Experimentally, LaPdBi (F-43m) has a Young's modulus of 83 GPa (half-Heusler, polycrystal, spark plasma sintered, PEM). According to vdW-DF2, half-Heusler LaPdBi has a rigidity modulus μ of the isotropic aggregate of 23.3 GPa, a Young's modulus (isotropic average) of 61.6 GPa, a ν (polycrystalline) of 0.320, a c11 of 92.0 GPa, a c12 of 39.5 GPa and a c13 of 39.5 GPa. Experiment gives Gd5Si3 (P63/mcm) a volume of 25.19 Å³/atom (diffraction). At the AM05 level, Gd₅Si₃ (P6₃/mcm) shows a mean atomic volume of 24.5 Å^3/atom. As measured, Ba2SmInSe5 (Cmc21) has a = 4.287, b = 18.805, c = 13.25 Å (153 K, diffraction, on the paper's own axes). According to PBE, Ba₂SmInSe₅ (Cmc2₁) has an a of 4.334 Å, a unit-cell parameter b of 19.266 Å and a c-axis length of 13.469 Å. When KCoF3 (Pm-3m) is measured, the ordered moment is 3.33 μB (powder, for Co, neutron diffraction). At the AM05 level, perovskite KCoF₃ shows a spin magnetic moment μS on the cobalt atom of 2.45 μB. Measurements on Mo3Si (Pm-3n) find a formation enthalpy of -118.4 kJ/mol (298 K, thermochemical tables). At the optB86b-vdW level, Cr3Si-type Mo₃Si shows a formation energy from the elements of -0.31 eV/atom. Experiment gives BaTiO3 (P4mm) a = 3.992, c = 4.036 Å (ferroelectric tetragonal perovskite, 300 K). According to PBE0, tetragonal BaTiO₃ has an a of 3.951 Å and a c-axis length of 4.129 Å. When YTe3 (Cmcm) is measured, the Debye temperature is 184 K (in the charge-density-wave state, from the low-temperature heat capacity, on a single crystal). At the PBE+D3 level, YTe₃ (Cmcm) shows a longitudinal sound speed cl of 3.53 km s⁻¹, a transverse sound velocity of 1.98 km s⁻¹ and a Debye temp. of 206 K. Experiment gives CdSb (Pbca) a = 6.471 Å (286 K, on the paper's own axes). At the SCAN level, CdSb (Pbca) shows an a of 6.497 Å, a unit-cell parameter b of 8.227 Å and a c-axis length of 8.583 Å. In experiments on TiCoSb (F-43m), a = 5.883 Å (C1b half-Heusler, X-ray powder diffraction). According to BEEF-vdW, half-Heusler TiCoSb (F-43m) has an a of 5.907 Å. At the rVV10 level, CdSb-type ZnAs shows a formation energy from the elements of -0.12 eV/atom. According to revPBE, alpha-TiPt has a formation energy from the elements of -0.92 eV/atom. At the AM05 level, GdRh (Pm-3m) shows a spin magnetic moment μS on the gadolinium atom of 6.94 μB and a spin magnetic moment μS on the rhodium atom of 0.05 μB. According to PBEsol, Li₂WO₃(TeO₃) (P2₁/c) has a unit-cell parameter b of 12.939 Å, a c-axis length of 8.498 Å and an angle β between lattice vectors a and c of 125.23 deg. According to LAK, MgFe₂O₄ (Imma) has an a of 5.937 Å, a unit-cell parameter b of 5.956 Å and a c-axis length of 8.383 Å. In the lab, SrTa2O6 (Pnma) shows a volume of 13.12 Å³/atom (diffraction). At the revPBE+D3 level, alpha-SrTa₂O₆ shows a mean atomic volume of 13.3 Å^3/atom. According to B3LYP, B2 ScAl (Pm-3m) has a mean atomic volume of 19.3 Å^3/atom. Experimentally, VBO3 (R-3c) has a saturation moment per atom of 0.362 μB (single crystal, static magnetisation). According to revPBE, calcite-type VBO₃ (R-3c) has a magnetic moment of 0.40 μB per atom. In experiments on MnS (Fm-3m), a = 5.2 Å (face-centred cubic, X-ray diffraction). According to vdW-DF2, rocksalt MnS has an a of 5.291 Å. According to vdW-DF-cx, RbY(TeO₃)₂ (Pnma) has a formation energy from the elements of -1.96 eV/atom. In experiments on CsSnI3 (Pnma), the volume is 43.59 Å³/atom (300 K, diffraction). According to PBE, yellow-phase CsSnI₃ has a mean atomic volume of 47.3 Å^3/atom. At the LDA level, CuCd(SeO₃)₂ (P2₁/c) shows an a of 7.424 Å, a unit-cell parameter b of 10.184 Å, a c-axis length of 7.042 Å and an angle β between lattice vectors a and c of 93.59 deg. In the lab, Zr5Si3 (P63/mcm) shows a = 7.89, c = 5.56 Å (D8_8). At the B3LYP level, D88 Zr₅Si₃ shows an a of 8.041 Å and a c-axis length of 5.617 Å. According to r²SCAN+U+rVV10 with independent particles and G0W0's gap, where absorption reaches 1 per μm, lawrencite (FeCl₂) (R-3m) (cell and atomic positions from r²SCAN+U+rVV10) has a computed optical bandgap of 2.69 eV. Experimentally, Tm2S3 (Ia-3) has a = 12.449 Å (θ, Mn2O3 type). According to PBE, Tm2S3 (Ia-3) has an a of 12.552 Å.